DFT results

PET-OMAD-S (machine-learned potential) gives Ba2Au3Zn4Ge in P-4m2 a ΔEf of -0.44 eV atom⁻¹.
DFT-r2SCAN gives the (10-11) surface of Ca4Ag2Ga in R-3m (8.8 Å film) a specific surface energy of 0.68 J/m².
DFT-HSE06 predicts that the (010) ordered In0.5GaAl0.5O3 surface in C2/c (9.0 Å film) has a specific surface energy of 1.19 J/m².
HSE12s predicts that the (11-20) CaScPt2Ga2 surface in P-3m1 (8.7 Å film) has a WF of 3.83 eV.
HSE06+D3 predicts that an atomically thin sheet of SnZrBr6 in C2/m (2 layers) has an ionization potential (IP) of 6.79 eV.
HISS gives the (110) Cs2RbGaF6 surface in Fm-3m (9.7 Å film) a computed smallest valence-to-conduction band gap at the same k-point of 7.881 eV.
vdW-DF3-opt2 predicts that a thin (110)-oriented layer of Pd2AuZn (about 9 Å thick) has a WF of 5.29 eV.
MS1 predicts that the (110) Ca2AgIn surface in Pmma (9.1 Å film) has a WF of 3.07 eV.
DFT (LDA) gives an atomically thin sheet of ordered CoTeCl0.5Br0.5 in Pmm2 (1 layer) a cleavage energy of 0.36 J/m².
vdW-DF3-opt2 gives ordered Hf0.5Zr2.5C2 in C2/m a computed VBM–CBM gap of 0.00 eV.
DFT-PBEsol gives Ag2Ga2STe3 in C2 a ΔEf of -0.28 eV atom⁻¹.
DFT-r2SCAN gives the (11-20) TaRuGe surface in P-6m2 (6.4 Å film) a WF of 4.56 eV.
HISS predicts that an atomically thin sheet of molybdenum dichloride dioxide in Cc (1 layer) has an ionization potential (IP) of 9.63 eV.
BEEF-vdW gives the (110) Co2AlSi surface in Fm-3m (7.9 Å film) a computed VBM–CBM gap of 0.00 eV.
DFT-PBEsol gives Ti5In2Sn in I4/mmm a stiffness matrix element C33 of 166.4 GPa, a stiffness matrix element C44 of 88.41 GPa, an isotropic Poisson ratio (VRH) of 0.283, a longitudinal sound speed in the polycrystalline material of 5.350 km/s, a shear sound speed (polycrystalline) of 2.944 km/s and a Debye temperature from elastic wave velocities of 373.2 K.
DFT (LDA) predicts that Sc2Ga2GeO8 in C2/m has a computed widest gap in the density of states around EF of 2.926 eV and a computed energy gap between occupied and unoccupied states of 2.926 eV.
SOGGA predicts that a Pb_Zr^0 center in lead zirconate in Imma (30-atom cell, from the pure elements) (remark: doubtful: it includes the strain energy of another functional's geometry) has an energy of formation of 7.71 eV.
DFT-PBEsol predicts that a thin (001)-oriented layer of Ti4Nb2Mo (about 12 Å thick ({11-20} on the underlying hexagonal axes), with V for the outermost Nb) has a WF of 4.10 eV.
vdW-DF3-opt1 predicts that a La_Y center (site 2 of 2) in hexagonal yttrium indium oxide in P63cm (1 in 6) has a computed widest gap in the density of states around EF of 2.152 eV and a computed energy gap between occupied and unoccupied states of 2.152 eV. As measured, undoped YInO3 (P63cm) has a band gap of 3.8 eV (powder, diffuse reflectance edge).
DFT-r2SCAN predicts that a Sb_Bi center in Pd9CuBi2 in P4/mmm (1 in 4) has a ΔE_sub of -0.58 eV.
DFT-HSE06 predicts that a Pb_In center (site 6 of 8) in In4NP3 in R3m (12.5% Pb) has a computed energy gap between occupied and unoccupied states of 0.000 eV.
r2SCAN+rVV10 predicts that the (110) surface of Mo2GeSi3 in P4mm (9.1 Å film) has a WF of 4.25 eV.
GAM predicts that a neutral Zn interstitial in Zr4ZnN3 in P63/mmc (48-atom cell, from the pure elements) (remark: doubtful: it includes the strain energy of another functional's geometry) has an energy of formation of -0.58 eV.
DFT-r2SCAN gives a Ni_Al center (site 1 of 3) in Al3B3P4As2 in Cm (1 in 6) a lattice parameter a of 19.07 Å, a length of lattice vector b of 3.484 Å, a length of lattice vector c of 6.135 Å, a doped-site bond distance d_avg, averaged over the 4 nearest neighbours of 2.243 Å and a relative change in volume per atom of -3.409 %.